{"compound": "LiOH·H2O", "space_group": "Cmc21", "measured": "LiH3O2 (C2/m): volume = 7.59 Å³/atom (diffraction)", "method": "optB86b-vdW", "volume per atom [Å3/atom]": 7.7}
{"compound": "Hg2P2Se6", "space_group": "C2/c", "system": "gap: HSE06, wavelength: 589, thickness: 500", "method": "an independent-particle absorption spectrum (r²SCAN+rVV10, shifted to HSE06's gap)", "theoretical optical absorption edge minus bandgap [eV]": 0.15, "n(589 nm)": 3.38, "optical anisotropy Δn (589 nm)": 0.672}
{"compound": "CrNiSi", "space_group": "Cmcm", "method": "r²SCAN", "crystal density [g/cm^3]": 6.44, "energy relative to competing phases [meV/atom]": -53, "atomization energy per atom [eV/atom]": 4.69, "electronic density of states at the Fermi level N(EF) [per eV per atom]": 0.18}
{"compound": "Ni12Sr", "space_group": "I4/mmm", "method": "r²SCAN", "volume per atom [Å3/atom]": 12.3}
{"compound": "Cs2CdIBr3", "space_group": "P4/nmm", "method": "r²SCAN+rVV10", "magnetization M [μ_B/atom]": 0.00}
{"compound": "TaScNiO5", "space_group": "Cmc21", "method": "PBE", "max. atomic moment [μ_B]": 1.53, "magnetization [T]": 0.00, "energetic preference for ferromagnetism over the lowest-lying alternative ordering [meV per magnetic atom]": -7}
{"compound": "kyawthuite (BiSbO4)", "space_group": "C2/c", "method": "DD-r²SCANH with spin-orbit coupling", "theoretical energy band gap [eV]": 4.83}
{"compound": "Ga2Mo", "space_group": "Cmcm", "method": "r²SCAN", "crystal density [g/cm^3]": 8.62, "energy relative to competing phases [meV/atom]": -3, "atomization energy per atom [eV/atom]": 3.94, "electronic density of states at the Fermi level N(EF) [per eV per atom]": 0.29}
{"compound": "In2BaAs2", "space_group": "R-3m", "method": "r²SCAN", "volume per atom [Å3/atom]": 30.4}
{"compound": "Hf3PbC2", "space_group": "P63/mmc", "method": "r²SCAN", "shear elastic modulus [GPa]": 105, "Young's modulus E [GPa]": 259}
{"compound": "FeBaO3", "space_group": "R3m", "method": "r²SCAN+U", "formation energy [eV/atom]": -2.21}
{"compound": "Mo2MgO4", "space_group": "Fd-3m", "method": "r²SCAN+U+rVV10", "magnetization M [μ_B/atom]": 0.00}
{"compound": "Ag6Te", "space_group": "P4/mmm", "method": "r²SCAN+rVV10", "volume per atom [Å3/atom]": 19.9}
{"compound": "Bi2LaO4Cl", "space_group": "P4/mmm", "method": "r²SCANh", "magnetization M [μ_B/atom]": 0.00}
{"compound": "AlLuBa2O5", "space_group": "P63/mmc", "method": "HSE06", "formation energy [eV/atom]": -3.15}
{"compound": "TaRuGe", "space_group": "Ima2", "method": "PBE", "volume per atom [Å3/atom]": 15.5}